First-principles data

MoS$_2$ in P-6m2, No. 187 by vdW-DF3-opt2 → calculated band gap 1.20 eV
MgO in P3m1, +1.2% shear strain between [1-100] and [11-20] by hybrid DFT (HSE06) → calculated minimum direct energy gap 5.218 eV; vs measured: unstrained MgO (cubic, Fm-3m): band gap = 7.5 eV
GaAl$_2$PBi$_2$ in P3m1, No. 156, on the lattice of GaAl2PSb2 by DFT (r2SCAN) → DOS within ~0.2 eV of E$_F$ 0.067 states/eV per atom
AgAsSe$_2$ in R3m, No. 160 by DFT (LDA) → ΔE$_f$ -0.04 eV per atom; vs measured: AgAsSe2 (phase not stated): formation enthalpy = -54.4 kJ/mol, or -0.141 eV/atom (298 K, EMF)
Sr2AsCl in R-3m, +2% biaxial strain in the (0001) plane by DFT (LDA) (remark: doubtful) → static dielectric constant ε$_0$ 15.0
TiAu$_4$ in I4/m, No. 87, -1.5% uniaxial strain along [100] by r2SCAN+SOC → DOS within ~0.2 eV of E$_F$ 0.620 states/eV per atom
GeSiCSn in P3m1, No. 156, at 5 GPa by MS-B86bl → volume 17.9 Å3/atom
LuScCu2O2Te2 in P4mm by DFT-PBEsol → lowest q = 0 optical phonon frequency ν$_{opt}$ (minus sign if imaginary) 50.32 cm^-1
Ti$_5$Al$_2$ in C2/m, No. 12 by PET-OMAD-S (machine-learned potential) → volume 16.2 Å3/atom
Rb$_3$AsSe$_4$ in I-43m, No. 217 by DFT-PBEsol → volume 34.1 Å3/atom
MgSe in R3m, No. 160 by DFT-PBEsol → incompressibility 48 GPa; vs measured: MgSe (Fm-3m): bulk modulus = 62.8 GPa (powder, energy-dispersive X-ray diffraction under pressure)
Mg$_2$CrSO$_8$ in Amm2, No. 38 by PET-OMAD-S (machine-learned potential) → v$_t$ (polycrystal) 3.818 km s⁻¹, θ$_D$^el 555.0 K
CoGe$_2$ in I4/mcm, No. 140 by DFT-PBEsol → ΔE$_f$ -0.22 eV per atom
Ba2CaS3 in P-3m1 by DFT (LDA) → calculated band gap 1.73 eV
Zn$_2$SeTe in P3m1, No. 156, at 1 GPa by hybrid DFT (HSE06) (remark: without LO-TO splitting) → highest phonon wavenumber at q = 0 (without LO–TO splitting) 236 cm^-1
HfTa$_3$Ga$_2$N$_2$ in P3m1, No. 156 by hybrid DFT (HSE06) (remark: doubtful: it includes the strain energy of another functional's geometry) → ΔE$_f$ -0.78 eV per atom